{"formula": "IrBe", "sg": "Pm-3m", "case": "(110) surface", "xc": "DFT (r2SCAN)", "surface energy [J/m2]": 2.7}
{"formula": "Be-doped (10^17.9 cm⁻³) GaAs alloyed with 40% GaP and grown at 600 °C with an anion share of 0.7", "xc": "r2SCAN", "remark": "an upper limit", "log10 of the compensating charge per cm³": 12}
{"formula": "LiHS", "sg": "No. 129", "measured": "LiHS (phase not stated): formation enthalpy -254.4 kJ/mol", "xc": "r2SCAN+rVV10", "energy of formation [eV/atom]": -0.8}
{"formula": "LaPd2Al", "sg": "No. 62", "case": "(101) face", "xc": "RPBE", "adsorption energy of N by RPBE [eV]": -0.80}
{"formula": "ZnSc2S4 thiospinel", "measured": "optical gap 2.1 eV (at 300 K, by optical measurement)", "xc": "hybrid DFT (HSE06)", "calculated least direct gap [eV]": 1.57}
{"formula": "PbCu2O2", "sg": "C2/c", "xc": "r2SCAN+rVV10", "density [g/cm³]": 8.31, "energy above competing phases [meV/atom]": 14, "cohesive energy [eV/atom]": 4.22}
{"formula": "HfSn2", "sg": "No. 180", "xc": "DFT (r2SCAN)", "energy of formation [eV/atom]": -0.3}
{"formula": "Nb5Cu4Si4", "sg": "I4/m", "measured": "volume 14.38 Å³/atom (diffraction)", "xc": "DFT (r2SCAN)", "volume [Å³/atom]": 14}
{"formula": "Y3Ni7B2", "sg": "No. 166", "case": "(0001) face", "xc": "PET-MAD (on structures that it relaxed, not DFT)", "barrier to splitting gaseous N2 by a learned potential, which relaxed the structures [eV]": 0.00, "barrier to splitting adsorbed N2 by a learned potential, which relaxed the structures [eV]": 1.22}
{"formula": "BaTh4Ir5", "sg": "No. 63", "xc": "DFT-PBE", "volume [Å³/atom]": 25}
{"formula": "FeBe3", "sg": "Pm-3m", "xc": "DFT-PBE", "net moment [μB/atom]": 0.4}
{"formula": "LiInF4", "sg": "Pbcn", "xc": "r2SCAN+rVV10", "density [g/cm³]": 4.82, "cohesive energy [eV/atom]": 4.29}
{"formula": "crystal of GeO2 with aluminum doping of 10^18 per cm³, thermally annealed at 850 °C following 900 °C growth at anion share 1 under hydrogen at 10^0 bar", "xc": "r2SCAN", "remark": "hydrogen from H2 or its compound with the anion, whichever gives it the lower chemical potential", "Fermi level at 300 K [eV]": 0.118, "log10 of the solubility per cm³": 20.30, "supersaturation [eV]": -1.09}
{"formula": "spinel CdGa2O4", "measured": "formation enthalpy -1355 kJ/mol (298 K)", "xc": "DFT (r2SCAN)", "energy of formation [eV/atom]": -1.9}
{"formula": "CuZnS2", "sg": "No. 122", "case": "(110) face", "xc": "DFT (r2SCAN)", "surface energy [J/m2]": 0.6}
{"formula": "BaSr6O2(O2)5", "sg": "No. 12", "xc": "DFT (r2SCAN)", "density [g/cm³]": 4.88, "energy above competing phases [meV/atom]": 33, "cohesive energy [eV/atom]": 4.72}